Computed values

DFT-PBE run on Y-Co-Ga compound YCoGa₂ [Cmcm, #63], compare: mixture finished: volume in PBE = 17.46 Å³ per atom, formation energy in PBE = -0.535 eV per atom
DFT-PBE run on Pt-Ga compound PtGa [P2₁3, #198], compare: structure finished: volume in PBE = 15.36 Å³ per atom, formation energy in PBE = -0.624 eV per atom [experimental value: formation enthalpy = -114.6 kJ/mol (298 K, direct synthesis calorimetry)]
DFT-PBE run on Li-Ca-Pd compound LiCa₂Pd₂ [Immm, #71], compare: mixture finished: volume in PBE = 21.91 Å³ per atom, formation energy in PBE = -0.612 eV per atom
DFT-PBE run on KCu₂Se₂ (potassium copper selenide) [I4/mmm, #139], compare: unasked finished: volume in PBE = 22.12 Å³ per atom, formation energy in PBE = -0.534 eV per atom [experimental value: KCu2Se2 (Fmmm): volume = 21.91 Å³/atom (diffraction)]
DFT-PBE run on Ga₂GeO₅ [C2/m, #12], compare: mixture finished: volume in PBE = 12.10 Å³ per atom, formation energy in PBE = -1.725 eV per atom
DFT-PBE run on molybdenum borocarbide [Cmcm, #63], compare: mixture finished: volume in PBE = 10.42 Å³ per atom, formation energy in PBE = -0.269 eV per atom
DFT-PBE run on Be₂SiS₄ [I-42m, #121], compare: mixture finished: volume in PBE = 17.27 Å³ per atom, formation energy in PBE = -0.844 eV per atom
DFT-PBE run on SrPtGe [Pnma], compare: structure finished: volume in PBE = 22.06 Å³ per atom, formation energy in PBE = -0.789 eV per atom
DFT-PBE run on Nb-Ni-Ga compound NbNi₅Ga₄ [P6₃/mmc, #194], compare: mixture finished: volume in PBE = 12.98 Å³ per atom, formation energy in PBE = -0.362 eV per atom
DFT-PBE run on Zn-Al compound ZnAl₂ [Pnma, #62], compare: mixture finished: volume in PBE = 16.17 Å³ per atom, formation energy in PBE = 0.030 eV per atom
DFT-PBE run on BaAgH (barium silver hydride) [Cmcm, #63], compare: mixture finished: volume in PBE = 25.13 Å³ per atom, formation energy in PBE = -0.341 eV per atom